With DFT-PBEsol, we obtain for PbBr<sub>2</sub> [#136] (+1% biaxial strain in the (001) plane) a mean electron mass of 0.30 electron masses. Calculations on H<sub>2</sub>O [#20] with HSE06@PBE yield a calculated smallest direct gap of 7.327 eV. Measurements on H2O (ice, P63/mmc) find an optical gap of 7.4 eV (ultraviolet absorption edge). With DFT-r2SCAN, we obtain for a sheet of GaSe a lowest optical phonon at the zone centre (negative if imaginary) of 57.54 cm⁻¹. With PET-MAD-S 1.6 (machine-learned potential), we obtain for ZrTi<sub>2</sub>MoN<sub>4</sub> [#160] (remark: without LO-TO splitting) a top optical phonon of 570 cm⁻¹. Calculations on ordered Sn<sub>0.1</sub>Si<sub>0.4</sub>Ge<sub>0.5</sub> [#160] with MACE-MPA-0 (machine-learned potential) yield a volume of 23.1 Å³ per atom. With r2SCAN+D3(BJ)-ATM, we obtain for Ba<sub>3</sub>Zr<sub>2</sub>S<sub>7</sub> [#139] (-2.4% biaxial strain in the (001) plane, other dimensions held) a calculated band gap of 0.77 eV. Experiment gives unstrained Ba3Zr2S7 (P42/mnm) a band gap of 1.28 eV (single crystal, 295 K, photoluminescence peak). With DFT (LDA), we obtain for Pt<sub>2</sub>NiCu<sub>9</sub> [#123] (-3% biaxial strain in the (110) plane) a lattice constant a of 3.621 Å, a lattice constant c of 10.36 Å, a density of 12.50 g/cm³, a mean distance to the nearest neighbour of 2.450 Å, a shortest distance from Ni to its first shell of neighbours of 2.423 Å and a longest distance from Ni to its first shell of neighbours of 2.643 Å. Calculations on BaSrMg<sub>4</sub>Bi<sub>4</sub> [#164] with GLLB-SC yield a hole mass (harmonic mean over directions) of 0.160 m_e. Calculations on PtVSi [#216] with DFT-PBEsol yield a net moment of 0.56 μB per atom. With WC, we obtain for antifluorite Rb<sub>2</sub>Se [#225] a calculated band gap of 2.05 eV. With DFT-r2SCAN, we obtain for Pb<sub>3</sub>CdTe<sub>4</sub> [#74] (-1.6% biaxial strain in the (100) plane) a longest distance from Pb to its first shell of neighbours of 3.314 Å and a strain normal to the (100) plane of 0.303 %. With r2SCAN+D3(BJ), we obtain for ordered InP<sub>0.6</sub>Sb<sub>0.4</sub> [#160] (remark: doubtful: it includes the strain energy of another functional's geometry) an energy of formation of -0.24 eV per atom. Calculations on SnSO<sub>5</sub> [#62] with SevenNet-0 (machine-learned potential) yield a lowest optical phonon at the zone centre (negative if imaginary) of -146.2 cm⁻¹. Calculations on Au<sub>2</sub>AlSn [#187] (-0.75% uniaxial strain along [0001]) with DFT-PBEsol yield a volume of 20.2 Å³ per atom. With MACE-MPA-0 (machine-learned potential), we obtain for WTi<sub>4</sub>C<sub>5</sub> [#166] a volume of 10.2 Å³ per atom. With DFT-PBE, we obtain for NiCu [#221] (remark: doubtful: it includes the strain energy of another functional's geometry) an energy of formation of 0.11 eV per atom. With DFT-PBE, we obtain for KO3Br [R3m] (+1.6% uniaxial strain along [1-100]) a static permittivity of 7.0. As measured, unstrained KO3Br (R3m) has a static permittivity of 7.3 (298 K, at 2 MHz). With DFT-PBE, we obtain for spinel CoRh<sub>2</sub>O<sub>4</sub> (at 6 GPa) a net moment of 0.43 μB per atom. Calculations on rutile WO<sub>2</sub> with PET-OMAD-S (machine-learned potential) yield an elastic constant C44 of 127.5 GPa and a Poisson's ratio (Hill average) of 0.296. With GFN1-xTB (tight binding), we obtain for α-Si<sub>3</sub>N<sub>4</sub> [#159] (remark: doubtful) a hole mass (harmonic mean over directions) of 2.508 m_e. Calculations on monoclinic HfO2 [P21/c] with PET-OMat-S (machine-learned potential) yield an energy relative to the Pca21 structure of -28.53 meV/atom. With LAK, we obtain for WO<sub>3</sub> [#221] (+1.6% uniaxial strain along [001]) an energy relative to the unstrained cell of 6.415 meV/atom and a uniaxial stress, positive in tension of 9.373 GPa. With PET-OMat-S (machine-learned potential), we obtain for Fe5Si3 [P63/mcm] (-3.6% biaxial strain in the (0001) plane) a volume of 10.8 Å³ per atom. As measured, unstrained Fe5Si3 (P63/mcm) has a volume of 11.58 Å³/atom (diffraction). With GW (G₀W₀@PBE), we obtain for Ga<sub>4</sub>Al<sub>2</sub>P<sub>5</sub>As [#8] (+2% biaxial strain in the (001) plane) a calculated band gap of 1.83 eV. With PET-OMat-S (machine-learned potential), we obtain for H4NBr [P-43m] a longitudinal speed of sound in a polycrystal of 3.913 km/s, a transverse speed of sound in a polycrystal of 1.974 km/s and an elastic Debye temperature of 295.8 K. In experiments on H4NBr (solid, Pm-3m), the Debye temperature is 193 K (from elastic constants, counted per ion, not per atom). With rev-vdW-DF2+U, we obtain for Ti<sub>3</sub>VO<sub>8</sub> [#8] (-3% biaxial strain in the (001) plane) a net moment of 0.08 μB per atom. Calculations on Ta3Co3GeSi2 [P-6] with SevenNet-l3i5 (machine-learned potential) yield an energy of formation of -0.54 eV per atom. With DFT-PBE, we obtain for CrMn4GeC [Cmc21] a net moment of 0.27 μB per atom. Calculations on MnS [#36] (+1.5% uniaxial strain along [100], other dimensions held) with DFT-PBEsol yield a hole mass (harmonic mean over directions) of 1.100 m_e, a largest spin moment on one atom of 3.811 μB, an energy relative to the unstrained cell of 0.732 meV/atom and a uniaxial stress, positive in tension of 1.213 GPa. In the lab, unstrained MnS (Fm-3m) shows an ordered moment of 4.54 μB (powder, for Mn, 4.2 K, neutron diffraction). With DFT-PBE, we obtain for Cr<sub>3</sub>Zn<sub>9</sub>Tl [#42] a largest spin moment on one atom of 2.780 μB. With optB88-vdW, we obtain for ordered Si<sub>0.5</sub>Ge<sub>0.5</sub> [#25] an energy of formation of 0.03 eV per atom. Calculations on Y<sub>2</sub>O<sub>3</sub> [#115] with DFT-PBEsol yield an elastic constant C33 of 213.9 GPa, an elastic constant C44 of 27.37 GPa, a Poisson's ratio (Hill average) of 0.321, a longitudinal speed of sound in a polycrystal of 6.076 km/s, a transverse speed of sound in a polycrystal of 3.118 km/s and an elastic Debye temperature of 418.6 K. Experimentally, Y2O3 (Ia-3) has a Poisson's ratio of 0.299 (polycrystal, 293 K), a longitudinal speed of sound of 6.88 km/s (at room temperature, by a pulse-echo method, on a polycrystal), a transverse speed of sound of 3.67 km/s (polycrystal, 99.99% dense, ultrasonic pulse-echo) and a Debye temperature of 460 K (approximate).